Simulation summary

monoclinic Cd2Hg2SSe2Te (C2); r2SCAN meta-GGA; mean distance from Cd to its 4 nearest neighbours: 2.675 Å; mean distance from Hg to its 4 nearest neighbours: 2.695 Å
NiPTe (P3m1); r2SCAN+rVV10; volume: 18.1 Å³/atom
trigonal Sc3Te2Se (P-3m1), ε_[0001] = -3%, uniaxial; HSE06 hybrid DFT (remark: without LO-TO splitting); highest zone-center phonon frequency: 246 cm-1
tetragonal BaRu2Sb2 (I4/mmm); MS-PBEl; formation energy: -0.45 eV/atom
Sr4SiGeO8 (F222), +0.75% shear strain between [100] and [001]; B3LYP (remark: without LO-TO splitting); highest zone-center phonon frequency: 869 cm-1
NiAs-type BaO (P6_3/mmc), under biaxial strain of +2% in the (10-10) plane, other dimensions fixed; vdW-DF2; lowest optical phonon at the zone centre (negative if imaginary): 66.04 cm⁻¹
tetragonal WO3 (P-42_1m), (001)-plane biaxial strain: -1.5%; DFT (PBEsol); lattice constant a: 7.461 Å
tetragonal AgZnVO4 (I-4), (100)-plane biaxial strain: +1.6%; HSE06 hybrid DFT (remark: without LO-TO splitting); highest zone-center phonon frequency: 887 cm-1
LaRhAl5 (P4/mmm); DFT-LDA; density of states within about 0.2 eV of the Fermi level: 0.252 states/eV per atom
tetragonal SnGe3Se8 (P-4); PET-MAD-S 1.6 (machine-learned potential); lowest optical phonon at the zone centre (negative if imaginary): 41.84 cm⁻¹; mean lattice thermal conductivity at 300 K: 2.406 W/(m K); lattice thermal conductivity across the c axis at 300 K: 2.191 W/(m K); lattice thermal conductivity along the c axis at 300 K: 2.835 W/(m K); mean lattice thermal conductivity at 300 K with a single isotope of each element: 2.456 W/(m K)
LaRh2B2N (I4/mmm); HSE06 hybrid DFT; density of states within about 0.2 eV of the Fermi level: 0.126 states/eV per atom
rhombohedral In3BPSb3 (R3m); DFT-LDA; density of states within about 0.2 eV of the Fermi level: 0.103 states/eV per atom
hexagonal Ge2Bi2Te5; HISS; calculated band gap: 1.10 eV
orthorhombic SrPd2Pt2Ag (Imm2); PET-OMAD-S (machine-learned potential); volume: 17.9 Å³/atom
monoclinic IrIn2 (C2/m), (001)-plane biaxial strain: +1.5%; r2SCAN+SOC; density of states within about 0.2 eV of the Fermi level: 0.456 states/eV per atom
tetragonal Ta3Pd2 (I4/mmm), (001)-plane biaxial strain: +1%; DFT (PBEsol) (remark: without LO-TO splitting); highest zone-center phonon frequency: 186 cm-1
LaPb3 (R-3m); HISS; volume: 30.0 Å³/atom; vs measured: LaPb3 (Pm-3m): volume = 30.16 Å³/atom (diffraction)
triclinic Ga2In2TeS3Se2 (P1); DFT (PBEsol); lowest optical phonon at the zone centre (negative if imaginary): 40.72 cm⁻¹
orthorhombic Sr2ZnCdC4N8 (Amm2); WC (remark: doubtful: it includes the strain energy of another functional's geometry); energy of mixing from SrZnC2N4 and SrCdC2N4 in the Cmcm structure: 9.614 meV/atom
In2Al2PSb3 (Pmm2), on the lattice of In2Al2AsSb3; HSE06 hybrid DFT; calculated smallest direct gap: 0.918 eV
rock-salt ZrO (Fm-3m); HISS+SOC; calculated band gap: 0.00 eV
tetragonal MoPt2Ni (P4/mmm); HSE06 hybrid DFT; formation energy: -0.18 eV/atom
trigonal TiMn2S6 (P-3m1); rVV10; elastic constant C13: 16.82 GPa; elastic constant C33: 37.59 GPa; elastic constant C44: 12.79 GPa; largest spin moment on one atom: 2.848 μB; Poisson's ratio (Hill average): 0.237
monoclinic HfTi4S10 (C2/m), (001)-plane biaxial strain: -0.8%; r2SCAN+rVV10; calculated band gap: 0.25 eV
AlInN2 (Pmc21); r2SCAN meta-GGA (remark: without LO-TO splitting); highest zone-center phonon frequency: 728 cm-1
trigonal MoSiGe (P3_212); HSE06 hybrid DFT; volume: 14.0 Å³/atom
Cr3Si-type V3Pt; PBEsol+DMFT; largest lasting moment of a d shell in the paramagnet: 0.318 μB; largest instantaneous moment of a d shell: 1.908 μB; mass enhancement of the quasiparticles: 1.339
ZrGeO4 (Cmmm), -1.5% biaxial strain in the (001) plane; DFT (PBEsol) (remark: without LO-TO splitting); highest zone-center phonon frequency: 809 cm-1; vs measured: unstrained ZrGeO4 (I41/a): highest zone-centre phonon = 802 cm⁻¹ (powder, Raman spectroscopy)
hexagonal YWB4 (P6/mmm); MS1; formation energy: -0.40 eV/atom
WMoSn (I4/mmm), -1% biaxial strain in the (001) plane; CHGNet 0.3.0 (machine-learned potential) (remark: doubtful: it relaxed to a cell whose proportions differ from the given one's by over 8%; without LO-TO splitting); highest zone-center phonon frequency: 175 cm-1
monoclinic Sr2CuSn3 (Cm); r2SCAN meta-GGA; density of states within about 0.2 eV of the Fermi level: 0.426 states/eV per atom; Drude plasma energy (mean over directions): 2.808 eV; resistivity times mean free path, ρλ (mean over directions): 28.94 10⁻¹⁶ Ω m²
orthorhombic Y2Ni8SnGe (Immm); mBEEF; volume: 14.3 Å³/atom